compound	space group	system	lab value	functional	V/N [Å³ per atom]
B2 AlNi	Pm3̄m, No. 221	+1% uniaxial strain along [111]	unstrained AlNi (Pm-3m): volume 11.96 Å³/atom (diffraction)	EAM (force field)	13.4
WIr3O8	R-3	-	-	MACE-MPA-0 (machine-learned potential)	10.4